| formula | symmetry | system | method | remark | result | measured |
|---|---|---|---|---|---|---|
| In₇GaAsSb₇ | R3m | uniaxial [0001] strain of -2.4% | PBE | - | cell parameter a 4.652 Å; c-axis lattice parameter 88.29 Å; density 5.421 g/cm3; average distance from each atom to its closest neighbor 2.788 Å; shortest bond length from Ga to its first coordination sphere 2.678 Å; maximum distance from Ga to its first-shell neighbors 2.782 Å | - |
| ScInSe₃ | P3m1 | - | PBE+D3(BJ) | - | formation energy per atom -0.92 eV atom⁻¹ | - |
| WMoO₆ | Pmc2₁ | biaxially strained by +1% in the (001) plane | rev-vdW-DF2 | - | me* 0.93 m₀ | - |
| Sr₂PbMnO₆ | P3̄m1 | - | PBEsol | not the ground state | orientationally averaged effective hole mass (harmonic average) 2.683 m₀; Voigt–Reuss–Hill shear modulus 29.77 GPa; Hill-averaged Young's modulus 77.13 GPa; C11 111.9 GPa; C12 33.97 GPa; C13 19.18 GPa | - |
| PtNi₂GeSi₂ | Pmm2 | - | PET-OMat-S (machine-learned potential) | - | formation energy per atom -0.35 eV atom⁻¹ | - |
| Co₄Ni₃Cu | Pmmm | pressure: 4 GPa | LDA | - | magnetic moment per atom 0.99 Bohr magnetons per atom | - |
| rock-salt LaAs | - | uniaxial [110] strain of +1% | optB88-vdW | doubtful | DOS within ~0.2 eV of EF 0.102 states/eV per atom | - |
| Ga₅InAs₆ | P3m1 | - | GFN1-xTB (tight binding) | without LO-TO splitting | maximum zone-center phonon frequency (no LO-TO splitting) 254 cm⁻¹ | - |
| Zn₂Hg₂SeTe₃ | Pm | - | LDA | - | formation energy per atom -0.30 eV atom⁻¹ | - |
| Y₂ScInN₄ | R3m | - | MACE-MPA-0+D3(BJ) (machine-learned potential) | - | C44 102.9 GPa; Poisson's ratio (Hill) 0.238; speed of sound (longitudinal, polycrystalline) 7.191 km s⁻¹; aggregate shear-wave velocity VS 4.218 km s⁻¹; Debye temperature from elastic constants 589.1 K | - |
| CsKZnSe2 | P-4m2 | - | PBEsol | without LO-TO splitting | maximum zone-center phonon frequency (no LO-TO splitting) 165 cm⁻¹ | - |
| Zr₃Si₃N₈ | Imm2 | keeping the Ge₃Si₃N₈ lattice | HSE06@PBE | - | calculated direct gap Eg,dir 2.345 eV | - |
| Ta₃Co₃Ge₂Si | P6̄ | - | SevenNet-l3i5 (machine-learned potential) | - | C44 78.02 GPa; Poisson's ratio (Hill) 0.370; speed of sound (longitudinal, polycrystalline) 4.678 km s⁻¹; aggregate shear-wave velocity VS 2.127 km s⁻¹; Debye temperature from elastic constants 296.3 K | - |
| GaAlS₃ | Cm | - | PBEsol | - | me* 0.58 m₀ | - |
| B1 PbSe | - | - | PBEsol | - | Voigt–Reuss–Hill shear modulus 30.18 GPa; Hill-averaged Young's modulus 76.26 GPa; C11 138.6 GPa; C12 11.32 GPa; C44 17.36 GPa | shear modulus = 25.9 GPa (clausthalite), Young's modulus = 64.8 GPa, C11 = 123.7 GPa (300 K), C12 = 19.8 GPa (rock salt, 195.8 K), C44 = 15.91 GPa (298 K) |
| Li6WO6 | R-3 | - | HSE06@PBE | - | calculated band-gap energy 5.06 eV | - |
| Sc3BPb | Pm-3m | +4.5% shear strain between [110] and [001] | r2SCAN | - | DOS within ~0.2 eV of EF 0.218 states/eV per atom; strain energy 8.418 meV atom⁻¹; shear stress σs 2.932 GPa | - |
| NiTi2 | Fm-3m | - | PBEsol | - | compression modulus 129 GPa | - |
| TaVS5 | I4mm | at 1.5 GPa | r2SCAN | - | DOS within ~0.2 eV of EF 0.539 states/eV per atom | - |
| 2H-SiC | P6₃mc | B4-type starting model | r2SCAN | - | formation energy per atom -0.36 eV atom⁻¹ | SiC (cubic, F-43m): formation enthalpy = -66.9 kJ/mol (298 K) |
| MgSnSeTe | P6̄m2 | - | LDA | - | formation energy per atom -0.37 eV atom⁻¹ | - |
| TaNbC₂ | P6̄m2 | - | PET-MAD-S 1.6 (machine-learned potential) | without LO-TO splitting | maximum zone-center phonon frequency (no LO-TO splitting) 695 cm⁻¹ | - |
| LaPTe₃ | P2₁/m | - | PBE | - | calculated band-gap energy 0.00 eV | - |
| KScPBr | R3m | - | MACE-MPA-0 (machine-learned potential) | - | formation energy per atom -1.33 eV atom⁻¹ | - |
| AlB₃N₄ | Pmm2 | pressure: 1.5 GPa | MACE-MPA-0+D3(BJ) (machine-learned potential) | without LO-TO splitting | maximum zone-center phonon frequency (no LO-TO splitting) 1480 cm⁻¹ | - |
| NiCoB2 | P21/m | -1.5% uniaxial strain along [100] | SCAN | - | DOS within ~0.2 eV of EF 0.446 states/eV per atom | - |
| Ag3In3SnSb | Pm | +1.2% biaxial strain in the (010) plane | LDA | doubtful | DOS within ~0.2 eV of EF 0.348 states/eV per atom | - |
| CuPt-ordered GaAlAs2 | R3m | - | SevenNet-0 (machine-learned potential) | - | V/N 23.6 A^3/atom | - |
| Au | Fm3̄m | - | PBEsol | - | Debye temperature from elastic constants 152.1 K | Debye temperature = 170 K (3-layer polytype, calorimetric, Debye curve fitted where Cm = half of 3R) |
| CsHgBr₃ | Pm3̄m | - | PBEsol | - | compression modulus 29 GPa | - |
| spinel ZnGa₂O₄ | Fd3̄m | - | PBEsol | - | cell parameter a 8.340 Å; density 6.157 g/cm3; average distance from each atom to its closest neighbor 1.976 Å | a = 8.323 Å (spinel), density = 6.15 g/cm³ |
| wolframite-type MgWO4 | P2/c | -3% biaxial strain in the (010) plane | mBJ | - | me* 2.15 m₀ | - |